Computed values

We ran r2SCAN on a (111) slab of cubic Fe (elemental iron) (Fm-3m) (thickness t = 3.9 Å) (remark: doubtful) and found that its DOS within ~0.2 eV of EF is 1.895 states/eV per atom. We ran rev-vdW-DF2 on a sheet of YCl (R-3m) (3 layers) and found that its DOS within ~0.2 eV of EF is 1.637 states/eV per atom. When the (100) surface of Ru5Ni (Pmn21) (5.4 Å film) is calculated with PBE, the DOS within ~0.2 eV of EF is 1.618 states/eV per atom. When the (100) orthorhombic TaW2 surface (Fmmm) (thickness t = 6.4 Å) is calculated with PBEsol (remark: doubtful: the cell's symmetry or starting geometry may have kept it from a lower structure), the DOS within ~0.2 eV of EF is 1.254 states/eV per atom. When the (11-20) trigonal PdNiAgIn2 surface (P3m1) (thickness t = 6.5 Å) is calculated with PW91 (remark: doubtful), the DOS within ~0.2 eV of EF is 0.562 states/eV per atom. When the (111) fluorite-type cobalt disilicide surface (Fm-3m) (thickness t = 12.3 Å) is calculated with r2SCAN+rVV10, the DOS within ~0.2 eV of EF is 0.496 states/eV per atom. We ran PBEsol on the (110) orthorhombic Fe2CoNi surface (Pmmm) (thickness t = 6.1 Å) (remark: doubtful) and found that its DOS within ~0.2 eV of EF is 1.095 states/eV per atom and its spin polarisation near the Fermi level is -66.42 %. When a (11-20) slab of hexagonal TaN (tantalum(III) nitride) (P-6m2) (thickness t = 7.3 Å) is calculated with PBE, the DOS within ~0.2 eV of EF is 0.549 states/eV per atom. We ran LDA on the (11-20) rhombohedral WSiC2 surface (R3m) (thickness t = 9.3 Å) and found that its DOS within ~0.2 eV of EF is 0.412 states/eV per atom. When tetragonal CaMnBi2 (P4/nmm) is calculated with LDA (remark: not the ground state), the DOS within ~0.2 eV of EF is 0.686 states/eV per atom, the spin polarisation near the Fermi level is -23.05 % and the largest local spin magnetic moment μ_spin is 4.208 Bohr magnetons. As measured, CaMnBi2 (P4/nmm) has an ordered moment of 3.68 μB (single crystal, for Mn, 50 K, single-crystal neutron diffraction). When the (001) B20 nickel monosilicide surface (P2_13) (thickness t = 9.0 Å) is calculated with PBEsol, the DOS within ~0.2 eV of EF is 0.339 states/eV per atom. We ran PBEsol on the (001) surface of rock-salt InP (Fm-3m) (10.9 Å film) and found that its DOS within ~0.2 eV of EF is 0.467 states/eV per atom. When the (11-20) rhombohedral RhCo4Ni2 surface (R3m) (thickness t = 5.1 Å) is calculated with PBE, the DOS within ~0.2 eV of EF is 1.263 states/eV per atom, the spin polarisation near the Fermi level is -68.62 % and the largest local spin magnetic moment μ_spin is 2.004 Bohr magnetons. We ran RPBE on a (110) slab of tetragonal IrO2 (iridium(IV) oxide) (P4_2/mnm) (thickness t = 9.6 Å) and found that its DOS within ~0.2 eV of EF is 0.704 states/eV per atom. We ran LDA on a (001) slab of tetragonal GaBi (gallium bismide) (P4/nmm) (thickness t = 9.4 Å) (remark: doubtful) and found that its DOS within ~0.2 eV of EF is 0.298 states/eV per atom. We ran PBEsol on the (010) orthorhombic CoNiSi2 surface (Pmn2_1) (thickness t = 15.6 Å) and found that its DOS within ~0.2 eV of EF is 0.582 states/eV per atom. We ran LDA on a sheet of PdTa2S5Se (Cm) (1 layer) (remark: doubtful: the k-mesh, or the interpolation on it, may be too coarse) and found that its DOS within ~0.2 eV of EF is 0.144 states/eV per atom. We ran rVV10 on hexagonal RuIr (P-6m2) and found that its DOS within ~0.2 eV of EF is 0.965 states/eV per atom and its mean Fermi speed is 5.110 10⁵ m/s. We ran PBE on cubic LiZn (Pm-3m) and found that its DOS within ~0.2 eV of EF is 0.302 states/eV per atom and its mean Fermi speed is 10.41 10⁵ m/s. We ran vdW-DF-C09 on the (001) FeB-type titanium monosilicide surface (thickness t = 10.0 Å) and found that its DOS within ~0.2 eV of EF is 0.856 states/eV per atom. We ran PBE on a two-dimensional crystal of monoclinic TaPtAs2Br2 (Pm) (thickness 1 layer) and found that its DOS within ~0.2 eV of EF is 0.484 states/eV per atom. When the (010) orthorhombic CoPtGeSi surface (Pmc2_1) (thickness t = 6.0 Å) is calculated with PBE, the DOS within ~0.2 eV of EF is 0.543 states/eV per atom. We ran PBE on the (010) orthorhombic Zr4CN surface (Cmmm) (thickness t = 11.5 Å) and found that its DOS within ~0.2 eV of EF is 0.775 states/eV per atom. When a two-dimensional crystal of monoclinic TiSnSe4 (P2/m) (2-layer slab) is calculated with PBE+D3(BJ), the DOS within ~0.2 eV of EF is 0.225 states/eV per atom. When trigonal InGaBAs3 (P3m1) is calculated with PBE, the DOS within ~0.2 eV of EF is 0.051 states/eV per atom. When rhombohedral Hg2PBr (R3m) is calculated with LDA, the DOS within ~0.2 eV of EF is 0.139 states/eV per atom. We ran LDA on trigonal TiS2 (titanium disulphide) (P-3m1) and found that its DOS within ~0.2 eV of EF is 0.206 states/eV per atom and its mean Fermi speed is 3.570 10⁵ m/s. When rhombohedral HfTiSi2 (R-3m) is calculated with r2SCAN (remark: doubtful), the DOS within ~0.2 eV of EF is 0.156 states/eV per atom. When the (110) NaCl-type yttrium monobismuthide surface (thickness t = 8.8 Å) is calculated with LDA, the DOS within ~0.2 eV of EF is 0.312 states/eV per atom. When SrLaGe4 (P6/mmm) is calculated with LDA, the DOS within ~0.2 eV of EF is 0.488 states/eV per atom. We ran r2SCAN on a sheet of Fe2SSe (P4mm) (3 layers) (remark: doubtful) and found that its DOS within ~0.2 eV of EF is 0.570 states/eV per atom. When a (110) film of Al (about 7 Å thick) is calculated with PBE, the DOS within ~0.2 eV of EF is 0.393 states/eV per atom.